monoclinic C12H6Se6 in #15, at 8 gigapascals
functional: LDA
calculated minimum direct band gap: 0.358 eV

stannite BeCu2Se4Sn, lattice parameters set to BeCu2GeSe4 values
functional: HSE
calculated minimum direct band gap: 0.748 eV

trigonal AlGeTe3 in #162
functional: B3PW91
calculated minimum direct band gap: 2.183 eV

trigonal Ag2CeN2 in #164
functional: HSE
remark: doubtful
calculated minimum direct band gap: 0.898 eV

orthorhombic BiLi9Sb2 in #71
functional: GW (G₀W₀@r²SCAN)
calculated minimum direct band gap: 1.314 eV

monoclinic CaCl4Sn in #12
functional: DD-RSH-CAM
calculated minimum direct band gap: 5.000 eV

orthorhombic NbO7Y3 in #63, +1.6% (001) biaxial strain
functional: HSE
calculated minimum direct band gap: 4.615 eV
hole effective mass (harmonic mean over directions): 1.802 m₀
strain energy: 5.717 meV atom⁻¹
mean in-plane stress σ∥ (positive = tensile): 4.310 GPa

beta-SSn, +2% biaxial (010) strain at constant perpendicular cell length
functional: HSE
calculated minimum direct band gap: 1.305 eV
hole effective mass (harmonic mean over directions): 0.157 m₀
experiment: unstrained SSn (alpha-SSn, orthorhombic Pnma): smallest direct gap 1.3 eV (single crystal, 300 K, spectroscopic ellipsometry); unstrained SSn (orthorhombic, Pnma): hole mass 0.95 m_e (density-of-states)

trigonal Cd2MgSSe2 in #156
functional: vdW-DF-cx
calculated minimum direct band gap: 0.904 eV

orthorhombic CTe2 in #64
functional: HSE06+D3
calculated minimum direct band gap: 1.707 eV

Cs3MoO3Cl3 in R3
functional: GGA-PBEsol
calculated minimum direct band gap: 3.370 eV

tetragonal Ba2F2MgSe2 in #115, lattice parameters set to Ba2CdSe2F2 values
functional: MS0
calculated minimum direct band gap: 3.252 eV

monoclinic AgCuMgSe2SiTe2 in #5
functional: HSE
calculated minimum direct band gap: 1.399 eV

orthorhombic Al4Ga2LuP7 in #44, at 0.5 gigapascals
functional: GGA-PBEsol
calculated minimum direct band gap: 1.153 eV

trigonal CsF6InZn in #149
functional: DD-r²SCANH
calculated minimum direct band gap: 10.44 eV

monoclinic PtS6Ti2 in #12, at 6 gigapascals
functional: r²SCAN+D3(BJ)
remark: doubtful: the gap is so narrow that the bands may be crossed or inverted
calculated minimum direct band gap: 0.114 eV

monoclinic C8H6Se2 in #14, at 6 gigapascals
functional: HSE06+D3(BJ)
calculated minimum direct band gap: 2.952 eV

C20H17ClN2O4 in P1, at 4.5 GPa
functional: HSE06+D3(BJ)
calculated minimum direct band gap: 3.885 eV

tetragonal Bi4CsKMg4Na2 in #107
functional: PBE0
calculated minimum direct band gap: 1.255 eV

orthorhombic AlAsGa6Sb6 in #44
functional: HISS
calculated minimum direct band gap: 1.367 eV
hole effective mass (harmonic mean over directions): 0.207 m₀

cubic HfNaNbO6Sr in #216, +2% (001) biaxial strain
functional: PBE0@PBE
calculated minimum direct band gap: 4.986 eV

monoclinic AlClS in #11
functional: DD-RSH-CAM
calculated minimum direct band gap: 6.242 eV

rhombohedral Bi2S2Se in #166
functional: rMS-RPBEl
calculated minimum direct band gap: 0.805 eV

rhombohedral CsS2Y in #166
functional: r²SCAN0
calculated minimum direct band gap: 4.664 eV

SrScAlSe4 in P4/nbm
functional: HSE
calculated minimum direct band gap: 3.535 eV

beta-InSe in #194
functional: DD-r²SCANH
calculated minimum direct band gap: 1.556 eV
experiment: band gap 1.34 eV (12 K, photoluminescence)

WAlO4 in C2/m, +3% biaxial strain in the (100) plane, other dimensions held
functional: LDA
calculated minimum direct band gap: 1.046 eV

tetragonal GaHf4InPt4Sb2 in #82
functional: HSE
calculated minimum direct band gap: 1.285 eV
optical transition energy (median): 4.103 eV

monoclinic CdPb4S2Te3 in #8, at 1 gigapascals
functional: HSE
calculated minimum direct band gap: 1.135 eV

tetragonal CuLaOTe in #129
functional: GW (G₀W₀@HSE06)
calculated minimum direct band gap: 2.461 eV
experiment: band gap 2.4 eV (powder, optical measurement)

C8H18As2O4 in C2/m, at 4 GPa
functional: DD-RSH-CAM
calculated minimum direct band gap: 7.240 eV

monoclinic S5SeTiZr2 in #8, -1.5% (001) biaxial strain
functional: HSE06+D3(BJ)
calculated minimum direct band gap: 1.290 eV
optical transition energy (median): 4.061 eV